{"formula": "Co1 S4 V1", "sg": "Cmmm, No. 65", "xc": "MACE-MPA-0 (machine-learned potential)", "remark": "without LO-TO splitting", "ω_max(Γ) [cm^-1]": 360}
{"formula": "Hf2 Mo1 Si6", "sg": "I4/mmm, No. 139", "xc": "MACE-MPA-0 (machine-learned potential)", "remark": "without LO-TO splitting", "ω_max(Γ) [cm^-1]": 341}
{"formula": "In2 La1 O6 Sc1", "sg": "R32, No. 155", "xc": "PBEsol", "remark": "without LO-TO splitting", "ω_max(Γ) [cm^-1]": 633}
{"formula": "IrCuAl", "sg": "F-43m", "xc": "PBE", "remark": "without LO-TO splitting", "ω_max(Γ) [cm^-1]": 270}
{"formula": "Al8 As5 P3", "sg": "Cm, No. 8", "case": "Cm order with 46% unlike pairs", "xc": "PET-MAD-S 1.6 (machine-learned potential)", "remark": "without LO-TO splitting", "ω_max(Γ) [cm^-1]": 450}
{"formula": "Ga1 In1 Se1 Te1", "sg": "P-6m2, No. 187", "xc": "LDA", "remark": "without LO-TO splitting", "ω_max(Γ) [cm^-1]": 278}
{"formula": "B2 Mn1", "sg": "P6/mmm, No. 191", "case": "-3.6% biaxial strain in the (11-20) plane, other dimensions held", "xc": "PBE", "remark": "not the ground state; without LO-TO splitting", "ω_max(Γ) [cm^-1]": 982}
{"formula": "h-MgO", "sg": "P63/mmc, No. 194", "case": "-0.8% biaxial strain in the (11-20) plane", "xc": "PBE", "remark": "without LO-TO splitting", "ω_max(Γ) [cm^-1]": 544, "observed": "unstrained MgO (rocksalt, Fm-3m): highest zone-centre phonon 396 cm⁻¹ (single crystal, 300 K, infrared spectroscopic ellipsometry)"}
{"formula": "fluorite-type CoSi2", "sg": "Fm-3m", "case": "+1.6% biaxial strain in the (110) plane", "xc": "r2SCAN", "remark": "without LO-TO splitting", "ω_max(Γ) [cm^-1]": 346}
{"formula": "Mg3Na2P2S", "sg": "P4/mmm", "case": "-0.8% biaxial strain in the (001) plane", "xc": "SevenNet-0 (machine-learned potential)", "remark": "without LO-TO splitting", "ω_max(Γ) [cm^-1]": 372}
{"formula": "Zn2PBr", "sg": "R3m", "case": "+2% biaxial strain in the (0001) plane", "xc": "PBE+D3(BJ)", "remark": "without LO-TO splitting", "ω_max(Γ) [cm^-1]": 353}
{"formula": "beta-NaS", "sg": "P63/mmc", "case": "+1% uniaxial strain along [0001]", "xc": "PBE", "remark": "without LO-TO splitting", "ω_max(Γ) [cm^-1]": 431, "observed": "unstrained NaS (P63/mmc): highest zone-centre phonon 450 cm⁻¹ (powder, Raman)"}